DFT results

| Formula | Symmetry | Case | experiment | Theory | Remark | Result |
|---|---|---|---|---|---|---|
| Cu$_2$Fe$_2$Te$_3$S | C2 | - | - | PET-OMat-S (machine-learned potential) | not the ground state | bulk modulus B 29 GPa |
| PdAu$_2$InSb | P3m1 | - | - | HISS | doubtful: it relaxed to a cell whose proportions differ from the given one's by over 8% | density of states N(E) averaged over approximately E$_F$ ± 0.2 eV 0.268 states/eV per atom; stiffness matrix element C11 121.8 GPa; stiffness matrix element C12 118.1 GPa; stiffness matrix element C13 91.09 GPa; stiffness matrix element C33 94.94 GPa; stiffness matrix element C44 19.34 GPa |
| Ru$_2$Co$_2$Ni | P2/m | - | - | LDA | - | density of states N(E) averaged over approximately E$_F$ ± 0.2 eV 1.353 states/eV per atom; spin polarisation near the Fermi level -27.66 %; largest single-site spin moment (m$_{max}$) 1.691 μB |
| SrNi$_2$As$_2$ | I4/mmm | +3% isotropic strain within the (100) plane | unstrained SrNi2As2 (I4/mmm): band gap 0 eV (a metal, no gap) | HSE06 | - | computed band-gap energy 0.0 eV |
| Ca$_2$La$_4$Pd$_5$Pt | I4/mmm | - | - | r²SCAN+SOC | - | computed band-gap energy 0.0 eV |
| Ti$_3$C$_2$ | P$\bar{3}$m1 | - | - | LDA | - | density of states N(E) averaged over approximately E$_F$ ± 0.2 eV 0.587 states/eV per atom |
| KO$_3$Cl phase I | - | - | - | GGA-PBEsol | - | lowest zone-centre optic mode frequency (negative when imaginary) 54.21 cm-1 |
| rhenium nitride tetrachloride | I4 | at 6 gigapascals | - | r²SCAN+rVV10 | - | computed direct gap E$_g$,dir 1.141 eV |
| Al$_5$NAs$_4$ | Imm2 | - | - | HSE06 | - | computed band-gap energy 0.6 eV |
| TiNb$_2$Rh$_3$ | P4/mmm | - | - | SevenNet-l3i5 (machine-learned potential) | - | formation energy -0.5 eV per atom |
| Hf$_2$CrRh | P4/mmm | - | - | MGGAC | - | density of states N(E) averaged over approximately E$_F$ ± 0.2 eV 0.531 states/eV per atom; ⟨v$_F$⟩ 3.714 10⁵ m/s; spin polarisation near the Fermi level -48.81 %; largest single-site spin moment (m$_{max}$) 1.823 μB |
| MgBeSn$_2$P$_2$As$_2$ | P1 | +3% biaxial strain parallel to (001), zero out-of-plane strain | - | PBEsol+D3(BJ) | - | computed band-gap energy 0.6 eV |
| Sr$_4$TeSe$_3$ | R$\bar{3}$m | - | - | LDA | - | computed band-gap energy 1.7 eV |
| CsTaOBr2Cl2 | #5 | - | - | r²SCAN+D3(BJ)-ATM | - | mean atomic volume 28 A^3/atom |
| FePdPt2 | P4/mmm | +1.5% uniaxial strain along [110], other dimensions held | - | GGA-PBEsol | - | net magnetization 1.1 μ_B/atom |
| Pt$_8$Co$_2$ZnHg | I4/mmm | - | - | HSE06 | - | mean atomic volume 15 A^3/atom |
| Sn3O2I2 | C2/m | - | - | SCAN+rVV10 | - | reciprocal of the direction-averaged inverse hole effective mass 0.410 mₑ |
| Ta$_5$Pd | P4/mmm | - | - | GGA-PBEsol | - | density of states N(E) averaged over approximately E$_F$ ± 0.2 eV 0.965 states/eV per atom; isotropic shear modulus μ (Hill approximation) 60.10 GPa; Young's modulus (Voigt–Reuss–Hill average) 164.8 GPa; stiffness matrix element C11 276.5 GPa; stiffness matrix element C12 206.2 GPa; stiffness matrix element C13 170.4 GPa |
| Ga$_2$Al$_2$As$_3$Sb | C2 | -2% isotropic strain within the (001) plane | - | HSE06 | - | computed direct gap E$_g$,dir 1.505 eV; elastic strain energy 8.273 meV per atom; ⟨σ$_∥$⟩ (tension positive) -2.767 GPa |
| InAl$_3$P$_2$Sb$_2$ | Cm | +2% isotropic strain within the (001) plane | - | GGA-PBEsol | - | computed band-gap energy 0.9 eV |
| In$_4$Se$_3$S | R3m | +2% isotropic strain within the (0001) plane | - | r²SCAN+D3(BJ) | - | lowest zone-centre optic mode frequency (negative when imaginary) 19.52 cm-1 |
| YAu2Ge2 | I4/mmm | on the lattice of YPd2Ge2 | - | r²SCAN | - | lowest zone-centre optic mode frequency (negative when imaginary) 16.80 cm-1 |
| MgLa3Y2 | P4/mmm | - | - | PBEsol+SOC | - | density of states N(E) averaged over approximately E$_F$ ± 0.2 eV 1.411 states/eV per atom |
| Mn$_5$Ga | Cmmm | - | - | N12 | - | density of states N(E) averaged over approximately E$_F$ ± 0.2 eV 1.084 states/eV per atom; spin polarisation near the Fermi level 48.57 %; largest single-site spin moment (m$_{max}$) 2.482 μB |